Computed values

Within HSE06, a nanosheet of SrGeO$_2$ is found to have a calculated band gap of 2.9 eV.

brannerite-type zinc metavanadate (space group C2/m) was studied in PBEsol, where its volume equals 11 Å³/atom. As measured, ZnV2O6 (C2) has a volume of 11.07 Å³/atom (diffraction).

HfSnO$_4$ (space group P2$_1$/c) was studied in PBE, where its calculated band gap equals 2.5 eV.

Within RPBE+D3, hcp Mg (space group P63/mmc) (at 4 GPa) is found to have a volume of 21 Å³/atom. Experimentally, Mg (P63/mmc) at ambient pressure has a volume of 23.79 Å³/atom (diffraction).

YScN$_2$ (space group P4/mmm) was studied in RPBE, where its lowest optical phonon at the zone centre (negative if imaginary) equals -132.7 cm⁻¹.

Within PBEsol, β-tin silicon (uniaxial strain ∥ [110]: +2.4%, transverse dimensions constant) is found to have a calculated band gap of 0.0 eV. When unstrained Si (diamond-type) is measured, the band gap is 1.1 eV (indirect).

Within optB88-vdW, SrPbSbI (space group R3m) (on the lattice of SrPbAsI) is found to have a calculated smallest direct gap of 1.549 eV.

Within LDA, kagome iron monostannide (remark: not the ground state) is found to have a formation energy of 0.0 eV/atom.

Within RPBE, YSc$_2$Al$_2$N$_5$ (space group R3m) is found to have a hole mass (harmonic mean over directions) of 0.437 m_e.

RhCo$_6$Ni (space group Pm) was studied in PBEsol, where its magnetic moment equals 1.4 μB/atom.

Within HSE06+D3(BJ), Na$_3$Cl$_2$Br (space group P$\bar{6}$m2) (under biaxial strain of -1.5% in the (0001) plane) is found to have a calculated smallest direct gap of 5.199 eV.

Within r2SCAN, Ba$_4$Y$_2$Co$_6$O$_{13}$ (space group Fmmm) is found to have a magnetic moment of 0.0 μB/atom.

PbCdSSe (space group R3m) (+1% biaxial strain in the (11-20) plane) was studied in PET-OMAD-S (machine-learned potential), where its energy relative to the unstrained cell equals 1.325 meV/atom and its mean in-plane stress, positive in tension equals 0.863 GPa.

La$_2$ScAlO$_6$ (space group P4/mmm) was studied in SevenNet-l3i5 (machine-learned potential), where its formation energy equals -3.3 eV/atom.

Within PBEsol, Cr (chromium) (space group Im$\bar{3}$m) (at a pressure of 6 GPa) is found to have a calculated band gap of 0.0 eV. When Cr (Im-3m) at ambient pressure is measured, the band gap is 0 eV (a metal, no gap).

Al3As2Sb (space group P3m1) (-3% biaxial strain in the (11-20) plane) was studied in PBE, where its lattice constant a equals 4.100 Å, its lattice constant c equals 9.926 Å, its density equals 3.955 g/cm³, its mean distance to the nearest neighbour equals 2.469 Å, its shortest distance from Al to its first shell of neighbours equals 2.438 Å and its longest distance from Al to its first shell of neighbours equals 2.629 Å.

ordered MnHf$_{0.5}$Ti$_{0.5}$O$_3$ (space group R3) (under biaxial strain of -1% in the (0001) plane) was studied in LDA, where its magnetic moment equals 0.0 μB/atom.

CdPb$_3$SeTe$_3$ (space group P4/mmm) was studied in LDA (remark: doubtful), where its density of states within about 0.2 eV of the Fermi level equals 0.096 states/eV per atom.

glaserite-type K$_{1.5}$Na$_{0.5}$CrO$_4$ (at a pressure of 1.5 GPa) was studied in PET-OMat-S (machine-learned potential), where its volume equals 16 Å³/atom. In the lab, K1.5Na0.5CrO4 (P-3m1) at ambient pressure shows a volume of 15.96 Å³/atom (diffraction).

Within LDA, titanium dioxide-II is found to have a lattice constant a of 4.505 Å, a lattice constant b of 5.445 Å, a lattice constant c of 4.854 Å, a density of 4.455 g/cm³, a mean distance to the nearest neighbour of 1.863 Å and a shortest distance from O to its first shell of neighbours of 1.863 Å. In the lab, TiO2 (Pbcn) shows a = 4.531, b = 5.501, c = 4.906 Å (powder, on the paper's own axes) and a density of 4350 kg/m³ (α-PbO2 type, orthorhombic, theoretical (X-ray) density).

Within PW91, α-magnesium hydride (space group P4$_2$/mnm) is found to have a hole mass (harmonic mean over directions) of 1.001 m_e.

Within SCAN, SnHgSeTe (space group Pmm2) is found to have a calculated band gap of 0.0 eV.

Y$_2$O$_3$ (yttrium oxide) (space group P2$_1$/m) (ε$_{biax}$ = +1.5% in the (010) plane, all other strains zero) was studied in r2SCAN, where its electron effective mass equals 1.02 m_e.

Within PBE, Pb$_3$CdSSe$_3$ (space group R3m) (under biaxial strain of -1% in the (0001) plane) is found to have a hole mass (harmonic mean over directions) of 0.229 m_e, an energy relative to the unstrained cell of 1.512 meV/atom and a mean in-plane stress, positive in tension of -0.842 GPa.

Within PBE, Sc$_5$Co$_3$Pt$_6$Al$_7$ (space group P$\bar{6}$) is found to have a volume of 16 Å³/atom.

Within rev-vdW-DF2, Mn2P2S3Se3 (space group R3) is found to have a formation energy of -0.3 eV/atom.

Within SevenNet-l3i5 (machine-learned potential), VSeO$_5$ (space group Pnma) is found to have a volume of 15 Å³/atom.

Within rev-vdW-DF2, WReTe$_4$ (space group P$\bar{6}$m2) is found to have a density of 9.483 g/cm³, a mean distance to the nearest neighbour of 2.720 Å, a lattice constant a of 3.600 Å, a lattice constant c of 13.74 Å and a mean distance from the Re site to its 6 nearest neighbours of 2.692 Å.

Within r2SCAN, AgNiNbO$_4$ (space group P4$_3$22) is found to have a calculated gap between filled and empty bands at the mesh's k-points, which can be wider than the band gap (0 if under 0.1 eV) of 1.79 eV.

Within PBE, InAl$_2$As$_3$ (space group P3m1) is found to have a volume of 25 Å³/atom.

Within MACE-MPA-0 (machine-learned potential), In$_2$ScGaO$_6$ (space group P$\bar{6}$m2) (remark: without LO-TO splitting) is found to have a highest zone-center phonon of 603 cm-1.

TiNbCN (space group R3m) was studied in r2SCAN, where its density of states within about 0.2 eV of the Fermi level equals 0.336 states/eV per atom and its mean Fermi velocity equals 6.454 10⁵ m/s.